Simulation summary

## CoS (I4/m, no. 87)
PBEsol results
mean atomic volume: 13.3 Å³ per atom
experiment: CoS (P63/mmc): volume = 12.66 Å³/atom (diffraction)

## Ni4PdTi (F-43m, no. 216), +2.4% axial strain along [001] at fixed cross-section
PBEsol results
N(E) within ~0.2 eV of EF: 1.094 states/eV per atom
E(ε) − E(0): 6.567 meV/atom
stress along the uniaxial loading direction (positive for tension): 7.545 GPa

## Ga2Hg2Sr (P4/nmm, no. 129), ε_biax = +2% in the (110) plane
PET-OMat-S (machine-learned potential) results
mean atomic volume: 25.5 Å³ per atom

## Fe2Te (Cmcm, no. 63), at the lattice parameters of Ni2Te
HISS results
maximum site-projected spin moment: 3.152 Bohr magnetons

## HfSrTeO6 (P312, no. 149)
N12 results
mean atomic volume: 14.5 Å³ per atom

## SbTeSe4 (C2/c), +1.5% biaxial strain in the (001) plane
rev-vdW-DF2 results
N(E) within ~0.4 eV of EF: 0.393 states/eV per atom
E(ε) − E(0): 2.792 meV/atom
mean in-plane stress σ∥ (positive = tensile): 1.133 GPa

## UCuSb2 (P4/nmm)
BEEF-vdW results
enthalpy of formation: -0.30 eV per atom

## Ni3Ag3Sn2 (P4mm), -1.2% biaxial strain in the (001) plane
PBEsol results
N(E) within ~0.2 eV of EF: 0.603 states/eV per atom
mean in-plane stress σ∥ (positive = tensile): -0.780 GPa

## Os4Sr2GeP3 (Amm2, no. 38)
HSE06 results
N(E) within ~0.2 eV of EF: 0.263 states/eV per atom

## Ta2NiCl12 (P-1, no. 2)
r²SCAN+rVV10 results
density: 4.011 g/cm³
mean nearest-neighbour (NN) spacing: 2.335 Å
lattice parameter along the a axis: 6.015 Å
b lattice parameter: 6.496 Å
c lattice constant: 10.59 Å
d_avg (Cl site to first-shell neighbours): 2.382 Å

## Rh2FeHf3 (P4/mmm, no. 123)
PBEsol results
remark: doubtful
net magnetic moment μ: 0.06 μB per atom

## Co2Ga2Se5 (P-3m1), at 1.5 GPa
HSE06+SOC results
calculated VBM–CBM gap: 0.00 eV

## Sr2NiO3I (P4/nmm)
PET-OMat-S (machine-learned potential) results
remark: without LO-TO splitting
highest Γ-point phonon frequency: 509 cm^-1

## Pb2Zn3S5 (R3m), at 1.5 GPa
HSE06 results
calculated direct band gap: 1.756 eV

## Co8CrW2Ti (P3m1, no. 156)
MACE-MPA-0 (machine-learned potential) results
Voigt–Reuss–Hill shear modulus: 85.31 GPa
E_Hill: 223.7 GPa
elastic constant C11: 331.2 GPa
elastic constant C12: 143.0 GPa
elastic constant C13: 130.1 GPa
elastic constant C33: 307.4 GPa

## Fe3Si2 (R-3m, no. 166), ε_biax = -0.75% in the (0001) plane
PBEsol+DMFT results
calculated VBM–CBM gap: 0.00 eV

## CaInBr3 (R3m)
TASK results
remark: doubtful
directional harmonic mean hole mass ⟨1/mh*⟩⁻¹: 3.955 m_e

## IrNb3 (Pm-3n, no. 223), ε_biax = -1.2% in the (111) plane
rMS-RPBEl results
N(E) within ~0.2 eV of EF: 0.639 states/eV per atom
E(ε) − E(0): 5.623 meV/atom
mean in-plane stress σ∥ (positive = tensile): -4.244 GPa

## HfCaNa2Te4 (P2/m, no. 10), ε_biax = +1% in the (010) plane
DD-PBE0 results
calculated direct band gap: 0.919 eV

## Fe6AlGaSi4 (P6/mmm)
PET-OMat-S (machine-learned potential) results
elastic constant C44: 78.53 GPa
ν (Hill average): 0.257
vL (polycrystal): 7.410 km s⁻¹
transverse wave speed cT in a polycrystalline solid: 4.238 km s⁻¹
elastic-constant Debye temperature TD: 589.0 K

## Al6MoNb (P4/mmm, no. 123)
MACE-MPA-0 (machine-learned potential) results
Voigt–Reuss–Hill shear modulus: 102.1 GPa
E_Hill: 252.2 GPa
elastic constant C11: 238.2 GPa
elastic constant C12: 162.9 GPa
elastic constant C13: 69.39 GPa
elastic constant C33: 345.3 GPa

## Ga2HfFeMn (I-4m2, no. 119)
HSE06 results
remark: doubtful
enthalpy of formation: -0.21 eV per atom

## K2SrZn2Se3S (P1), P1 order with 44% unlike pairs
PBEsol results
remark: doubtful: it relaxed to a cell whose proportions differ from the given one's by over 8%
directional harmonic mean hole mass ⟨1/mh*⟩⁻¹: 0.740 m_e
energy difference ΔE with respect to the Cm ordered configuration: -5.868 meV/atom

## MnO2 (I4/m, no. 87)
r²SCAN results
remark: not the ground state
average electron effective mass: 2.12 m_e